DFT results

At the r2SCAN level, Si5Ge2CSn2 [Imm2] (at 3 gigapascals) shows a total DOS at the Fermi energy of 0.123 states/eV per atom.

According to r2SCAN, TaGe [F-43m] has a total DOS at the Fermi energy of 0.681 states/eV per atom and an average Fermi velocity of 4.407 10⁵ m/s.

At the PBE level, Mo [Im-3m] shows a total DOS at the Fermi energy of 0.604 states/eV per atom, an average Fermi velocity of 7.955 10⁵ m/s, a VRH shear modulus G of 120.2 GPa, a Young's modulus E in the Hill approximation of 312.4 GPa, a stiffness matrix element C11 of 463.2 GPa and a stiffness matrix element C12 of 157.6 GPa. In experiments on it, the shear modulus is 120 GPa (bcc), the Young's modulus is 343 GPa (298 K, wire), the C11 is 460 GPa (bcc) and the C12 is 163 GPa (body-centered cubic, quoted earlier experiment).

At the PBE level, rock-salt SiC [Fm-3m] shows a total DOS at the Fermi energy of 0.152 states/eV per atom and an average Fermi velocity of 4.608 10⁵ m/s.

At the vdW-DF2 level, Ga2HgSn [Cm] shows a total DOS at the Fermi energy of 0.426 states/eV per atom.

At the LDA (VWN) level, Mn2FeCo [P4/mmm] (+1% strain applied along the [001] axis) shows a total DOS at the Fermi energy of 1.095 states/eV per atom, an average Fermi velocity of 2.139 10⁵ m/s, a spin polarization near E_F of 72.00 % and a largest atomic spin magnetic moment of 2.111 μ_B.

At the LDA level, CoPd3 [P-6m2] (at 2 gigapascals) shows a total DOS at the Fermi energy of 1.346 states/eV per atom, a spin polarization near E_F of -29.80 % and a largest atomic spin magnetic moment of 1.908 μ_B. Measurements on CoPd3 (phase not stated) at ambient pressure find an ordered moment of 2 μB (for Co, neutron diffraction).

At the PBEsol level, a 2D sheet of TiPTe3 (remark: doubtful) shows a total DOS at the Fermi energy of 0.404 states/eV per atom, a spin polarization near E_F of 37.04 % and a largest atomic spin magnetic moment of 0.795 μ_B.